DFT results

kyawthuite (BiSbO4) (C2/c) by revPBE+D3 (remark: without LO-TO splitting) -> maximum zone-center phonon frequency (no LO-TO splitting) 727 cm⁻¹ [experiment: highest zone-centre phonon 783 cm⁻¹ (powder, Raman)]
NiWO4 (P2/c) by DFT-PBE (remark: without LO-TO splitting) -> maximum zone-center phonon frequency (no LO-TO splitting) 815 cm⁻¹ [experiment: highest zone-centre phonon 892 cm⁻¹ (monoclinic wolframite, single crystal, 300 K, polarized Raman scattering)]
B1 CrN by LAK (remark: without LO-TO splitting) -> maximum zone-center phonon frequency (no LO-TO splitting) 413 cm⁻¹ [experiment: CrN (Fm-3m): highest zone-centre phonon 403 cm⁻¹ (film, 300 K, far-infrared ellipsometry)]
rock-salt RbF by revPBE (remark: without LO-TO splitting) -> maximum zone-center phonon frequency (no LO-TO splitting) 110 cm⁻¹ [experiment: highest zone-centre phonon 156 cm⁻¹ (far-infrared reflection)]
rutile ZnF2 by PBEsol, harmonic, on the crystal relaxed again in that (remark: without LO-TO splitting) -> maximum zone-center phonon frequency (no LO-TO splitting) 504 cm⁻¹ [experiment: highest zone-centre phonon 522 cm⁻¹ (rutile, single crystal, B2g, Raman)]
orthorhombic PdSe2 (Pbca, No. 61) by r²SCAN+D4 (remark: without LO-TO splitting) -> maximum zone-center phonon frequency (no LO-TO splitting) 268 cm⁻¹ [experiment: highest zone-centre phonon 271.5 cm⁻¹ (orthorhombic puckered pentagonal layered, 300 K, Raman)]
Al2W3O12 (Pbcn) by optB88-vdW (remark: without LO-TO splitting) -> maximum zone-center phonon frequency (no LO-TO splitting) 1028 cm⁻¹
rock-salt CaSe (Fm-3m) by revPBE+D3 (remark: without LO-TO splitting) -> maximum zone-center phonon frequency (no LO-TO splitting) 192 cm⁻¹ [experiment: highest zone-centre phonon 168 cm⁻¹ (single crystal, infrared reflection)]
SbSeI (Pnma, No. 62) by LAK (remark: without LO-TO splitting) -> maximum zone-center phonon frequency (no LO-TO splitting) 220 cm⁻¹ [experiment: SbSeI (Pnma): highest zone-centre phonon 206 cm⁻¹ (film, Raman scattering)]
Sc3CrO6 (R-3, No. 148) by vdW-DF2 (remark: without LO-TO splitting) -> maximum zone-center phonon frequency (no LO-TO splitting) 647 cm⁻¹
orthorhombic Ta3N5 by optB88-vdW (remark: without LO-TO splitting) -> maximum zone-center phonon frequency (no LO-TO splitting) 875 cm⁻¹ [experiment: Ta3N5 (orthorhombic Ta3N5, Cmcm): highest zone-centre phonon 910 cm⁻¹ (film, 300 K, Raman spectroscopy)]
perovskite NdGaO3 by PBE+D3 (remark: without LO-TO splitting) -> maximum zone-center phonon frequency (no LO-TO splitting) 657 cm⁻¹
pyrochlore Y2Ti2O7 (Fd-3m, No. 227) by HSE06+D3 (remark: without LO-TO splitting) -> maximum zone-center phonon frequency (no LO-TO splitting) 822 cm⁻¹
Ca(OH)2 (P-3m1) by PET-OMAD, harmonic, on a structure that the potential relaxed and DFT didn't (remark: without LO-TO splitting) -> maximum zone-center phonon frequency (no LO-TO splitting) 3665 cm⁻¹ [experiment: highest zone-centre phonon 3637 cm⁻¹ (portlandite, powder, FTIR)]
spinel CdCr2O4 (Fd-3m, No. 227) by BEEF-vdW (remark: without LO-TO splitting) -> maximum zone-center phonon frequency (no LO-TO splitting) 639 cm⁻¹ [experiment: highest zone-centre phonon 647 cm⁻¹ (cubic spinel, single crystal, 290 K, Raman scattering)]
wulfenite (PbMoO4) by PBE0 (remark: without LO-TO splitting) -> maximum zone-center phonon frequency (no LO-TO splitting) 921 cm⁻¹ [experiment: highest zone-centre phonon 876 cm⁻¹ (tetragonal wulfenite, powder, Raman spectroscopy)]
ceria (CeO2) by PBE0 (remark: without LO-TO splitting) -> maximum zone-center phonon frequency (no LO-TO splitting) 451 cm⁻¹ [experiment: highest zone-centre phonon 462 cm⁻¹ (cubic fluorite, powder, Raman spectroscopy)]
hexagonal MgB2 by r²SCAN0 (remark: without LO-TO splitting) -> maximum zone-center phonon frequency (no LO-TO splitting) 757 cm⁻¹
CdTe by rev-vdW-DF2 (remark: without LO-TO splitting) -> maximum zone-center phonon frequency (no LO-TO splitting) 136 cm⁻¹ [experiment: highest zone-centre phonon 141 cm⁻¹ (Raman scattering)]
Mg2Si (Fm-3m) by RPBE (remark: without LO-TO splitting) -> maximum zone-center phonon frequency (no LO-TO splitting) 265 cm⁻¹ [experiment: highest zone-centre phonon 267 cm⁻¹ (at 300 K)]
diamond-cubic Ge (Fd-3m) by vdW-DF-cx (remark: without LO-TO splitting) -> maximum zone-center phonon frequency (no LO-TO splitting) 286 cm⁻¹ [experiment: highest zone-centre phonon 301 cm⁻¹ (diamond type, Raman scattering)]
AlN (F-43m) by PBE0 (remark: without LO-TO splitting) -> maximum zone-center phonon frequency (no LO-TO splitting) 664 cm⁻¹ [experiment: AlN (F-43m): highest zone-centre phonon 646 cm⁻¹ (film, infrared spectroscopic ellipsometry)]
rock-salt NaBr by PBE+D3 (remark: without LO-TO splitting) -> maximum zone-center phonon frequency (no LO-TO splitting) 146 cm⁻¹ [experiment: NaBr (Fm-3m): highest zone-centre phonon 135 cm⁻¹ (film, far-infrared transmission)]
ZrSiS (P4/nmm, No. 129) by r²SCAN+D3 (remark: without LO-TO splitting) -> maximum zone-center phonon frequency (no LO-TO splitting) 353 cm⁻¹ [experiment: highest zone-centre phonon 347 cm⁻¹ (tetragonal PbFCl-type, single crystal, 300 K, Raman spectroscopy)]
honeycomb Li2IrO3 by SCAN (remark: without LO-TO splitting) -> maximum zone-center phonon frequency (no LO-TO splitting) 635 cm⁻¹ [experiment: highest zone-centre phonon 640 cm⁻¹ (powder, micro-Raman)]
PtSe2 (P-3m1, No. 164) by optB86b-vdW (remark: without LO-TO splitting) -> maximum zone-center phonon frequency (no LO-TO splitting) 213 cm⁻¹
CuFeS2 (I-42d) by HSEsol (remark: without LO-TO splitting) -> maximum zone-center phonon frequency (no LO-TO splitting) 370 cm⁻¹
Aurivillius-phase SrBi2Nb2O9 (Cmc21, No. 36) by vdW-DF-cx (remark: without LO-TO splitting) -> maximum zone-center phonon frequency (no LO-TO splitting) 869 cm⁻¹
ZnSe by PET-MAD, harmonic, on a structure that the potential relaxed and DFT didn't (remark: without LO-TO splitting) -> maximum zone-center phonon frequency (no LO-TO splitting) 208 cm⁻¹ [experiment: highest zone-centre phonon 205 cm⁻¹ (zinc blende, powder, 300 K, Raman scattering)]
cubic Co3O4 by r²SCAN+U, harmonic (remark: without LO-TO splitting) -> maximum zone-center phonon frequency (no LO-TO splitting) 711 cm⁻¹ [experiment: highest zone-centre phonon 691 cm⁻¹ (spinel, 312 K, A1g, Raman-active modes only)]
GaP by optB88-vdW (remark: without LO-TO splitting) -> maximum zone-center phonon frequency (no LO-TO splitting) 345 cm⁻¹ [experiment: highest zone-centre phonon 367.3 cm⁻¹ (zinc blende, 300 K, Raman scattering)]
ZnO by PET-MAD, harmonic, on a structure that the potential relaxed and DFT didn't (remark: without LO-TO splitting) -> maximum zone-center phonon frequency (no LO-TO splitting) 545 cm⁻¹ [experiment: highest zone-centre phonon 552 cm⁻¹ (the silent B1 mode, at 10 K, by inelastic neutron scattering, on a single crystal)]